formula  symmetry  experimental value  functional  result
magnesium cobalt tin oxide (MgCoSnO<sub>4</sub>)  Imma, orthorhombic  -  HSE06 hybrid DFT  calculated lowest direct bandgap 2.88 eV; calculated SOC-corrected band gap 2.88 eV
Rb₂UBr₅F  Cm  -  HSE06 hybrid DFT  calculated lowest direct bandgap 3.27 eV
C<sub>9</sub>H<sub>20</sub>O<sub>4</sub>S<sub>2</sub>  P-1, triclinic  -  r2SCAN+rVV10  calculated lowest direct bandgap 6.17 eV
InGeSe<sub>3</sub>  P-31m, trigonal  -  GW (G0W0@r2SCAN)  calculated lowest direct bandgap 1.98 eV; quasi-particle pole strength at the valence band top 0.77; quasiparticle renormalization factor Z at the CBM 0.79; calculated SOC-corrected band gap 1.57 eV; calculated lowest direct energy gap with spin–orbit effects 1.87 eV
cesium sodium lithium selenide (Cs<sub>2</sub>NaLiSe<sub>2</sub>)  Ibam, orthorhombic  -  HSE06 hybrid DFT  calculated lowest direct bandgap 3.38 eV; calculated SOC-corrected band gap 3.14 eV; calculated lowest direct energy gap with spin–orbit effects 3.25 eV
C<sub>18</sub>H<sub>30</sub>Ni<sub>2</sub>O<sub>24</sub>Zn  C2, monoclinic  -  HSE06 hybrid DFT  calculated lowest direct bandgap 4.52 eV
NiCrO(PO<sub>4</sub>)  C2/c, monoclinic  -  HSE06 hybrid DFT  calculated lowest direct bandgap 4.02 eV
Cs3Hg2CdCl9  P-3m1  -  HSE06 hybrid DFT  calculated lowest direct bandgap 1.74 eV; calculated SOC-corrected band gap 1.22 eV; calculated lowest direct energy gap with spin–orbit effects 1.69 eV
CsRbFeF6  I-4m2  -  HSE06 hybrid DFT  calculated lowest direct bandgap 2.07 eV
HgS2O6F2  P-3  -  HSE06 hybrid DFT  calculated lowest direct bandgap 5.46 eV; calculated SOC-corrected band gap 4.78 eV; calculated lowest direct energy gap with spin–orbit effects 5.42 eV
lithium silver zirconium sulfide (Li<sub>3</sub>AgZr<sub>2</sub>S<sub>6</sub>)  C2/m, monoclinic  -  HSE06 hybrid DFT  calculated lowest direct bandgap 1.38 eV; calculated SOC-corrected band gap 1.26 eV
ScOF  Fddd  -  HSE06 hybrid DFT  calculated lowest direct bandgap 6.69 eV; calculated SOC-corrected band gap 6.66 eV
BiSiTe<sub>3</sub>  R-3, rhombohedral  band gap = 0.25 eV (infrared absorption edge)  HSE06 hybrid DFT  calculated lowest direct bandgap 1.24 eV; calculated SOC-corrected band gap 0.40 eV; calculated lowest direct energy gap with spin–orbit effects 0.40 eV
iron indium chromium fluoride (FeInCrF<sub>6</sub>)  C2, monoclinic  -  HSE06 hybrid DFT  calculated lowest direct bandgap 3.93 eV
rubidium potassium gold arsenide (RbKAu<sub>4</sub>As<sub>2</sub>)  I-4, tetragonal  -  HSE06 hybrid DFT  calculated lowest direct bandgap 1.08 eV; calculated SOC-corrected band gap 0.78 eV; calculated lowest direct energy gap with spin–orbit effects 0.95 eV
indium gallium uranium chloride (InGaUCl<sub>6</sub>)  P-31c, trigonal  -  HSE06 hybrid DFT  calculated lowest direct bandgap 2.51 eV